Calculated properties

Within DFT (PBEsol), BaF4Ni [Cmc2_1] is found to have a unit-cell parameter a of 4.136 angstrom, a b lattice parameter of 14.37 angstrom, a unit cell dimension c of 5.760 angstrom, a calculated density of 5.279 g/cm3, a mean distance to the closest neighbouring atom of 2.081 angstrom and a shortest center-to-vertex distance in the Ba coordination polyhedron of 2.601 angstrom. When it is measured, a = 4.159, b = 14.492, c = 5.808 Å (296 K, diffraction, on the paper's own axes).

Within r2SCAN meta-GGA, C4HfMoSi2 [P3m1] is found to have a unit-cell parameter a of 3.224 angstrom, a unit cell dimension c of 10.96 angstrom, a calculated density of 6.371 g/cm3, a mean distance to the closest neighbouring atom of 1.942 angstrom, a shortest center-to-vertex distance in the Hf coordination polyhedron of 2.079 angstrom and a distance from hafnium to the furthest atom in its first coordination sphere of 2.233 angstrom.

AgAu2CuSn2 [Cmcm] was studied in DFT (PBE), where its unit-cell parameter a equals 13.54 angstrom, its b lattice parameter equals 5.936 angstrom, its unit cell dimension c equals 5.946 angstrom, its calculated density equals 11.15 g/cm3, its mean distance to the closest neighbouring atom equals 2.758 angstrom and its shortest center-to-vertex distance in the Sn coordination polyhedron equals 2.774 angstrom.

Within r2SCAN meta-GGA, TaNbP2 [Pmm2] (Pmm2 order with 25% unlike pairs) is found to have a unit-cell parameter a of 3.327 angstrom, a b lattice parameter of 3.332 angstrom, a unit cell dimension c of 22.87 angstrom, a calculated density of 8.800 g/cm3 and a mean distance to the closest neighbouring atom of 2.532 angstrom.

Within PBE+D3(BJ), AsHg3ISe4 [P6_3mc] is found to have a unit-cell parameter a of 7.807 angstrom, a unit cell dimension c of 9.756 angstrom, a calculated density of 7.220 g/cm3, a mean distance to the closest neighbouring atom of 2.598 angstrom, a shortest center-to-vertex distance in the Se coordination polyhedron of 2.441 angstrom and a distance from selenium to the furthest atom in its first coordination sphere of 2.686 angstrom. As measured, it has a = 7.705, c = 10.001 Å (single crystal, 293 K, single-crystal X-ray diffraction).

MgO6Sn5 [P4mm] (-1.2% biaxial strain in the (001) plane) was studied in PBE+D3(BJ), where its unit-cell parameter a equals 3.817 angstrom, its unit cell dimension c equals 14.10 angstrom, its calculated density equals 5.768 g/cm3, its mean distance to the closest neighbouring atom equals 2.164 angstrom, its shortest center-to-vertex distance in the Sn coordination polyhedron equals 2.214 angstrom and its distance from tin to the furthest atom in its first coordination sphere equals 2.259 angstrom.

Within DFT (PBE), Zr2MnP2 [P63/mmc] is found to have a unit-cell parameter a of 3.967 angstrom and a unit cell dimension c of 11.87 angstrom.

Within DFT (PBEsol), SbTmZr [I4/mmm] (+2.4% uniaxial strain along [110]) is found to have a unit-cell parameter a of 4.323 angstrom, a unit cell dimension c of 16.19 angstrom, a calculated density of 8.388 g/cm3, a mean distance to the closest neighbouring atom of 3.052 angstrom, a shortest center-to-vertex distance in the Tm coordination polyhedron of 3.088 angstrom and a distance from thulium to the furthest atom in its first coordination sphere of 3.159 angstrom. As measured, unstrained SbTmZr (I4/mmm) has a = 4.174 Å (powder X-ray diffraction).

Within DFT (PBEsol), C7Hf2Ta3V2 [R3m] (+2.4% biaxial strain in the (0001) plane) is found to have a unit-cell parameter a of 3.204 angstrom, a unit cell dimension c of 52.02 angstrom, a calculated density of 11.70 g/cm3, a mean distance to the closest neighbouring atom of 2.206 angstrom, a shortest center-to-vertex distance in the Hf coordination polyhedron of 2.251 angstrom and a distance from hafnium to the furthest atom in its first coordination sphere of 2.315 angstrom.

AgAuO [P4/mmm] (at 2.5 GPa) was studied in DFT (PBEsol), where its unit-cell parameter a equals 3.247 angstrom, its unit cell dimension c equals 4.323 angstrom, its calculated density equals 11.69 g/cm3, its mean distance to the closest neighbouring atom equals 2.206 angstrom and its ⟨dNN⟩ (Au site, 4-fold coordination) equals 2.296 angstrom.

Al2O3 [Pnnm] (at 4 GPa) was studied in DFT (PBE), where its unit-cell parameter a equals 4.387 angstrom, its b lattice parameter equals 9.430 angstrom, its unit cell dimension c equals 3.002 angstrom, its calculated density equals 2.726 g/cm3, its mean distance to the closest neighbouring atom equals 1.725 angstrom and its shortest center-to-vertex distance in the O coordination polyhedron equals 1.679 angstrom. As measured, Al2O3 (α, R-3c) at ambient pressure has a density of 3.97 g/cm³ (theoretical density).

Within DFT (PBE), KBiZr2O6 [Pmm2] (at 10 GPa) is found to have a unit-cell parameter a of 4.045 angstrom, a b lattice parameter of 8.242 angstrom, a unit cell dimension c of 4.143 angstrom, a calculated density of 6.330 g/cm3, a mean distance to the closest neighbouring atom of 2.128 angstrom and a shortest center-to-vertex distance in the O coordination polyhedron of 1.976 angstrom.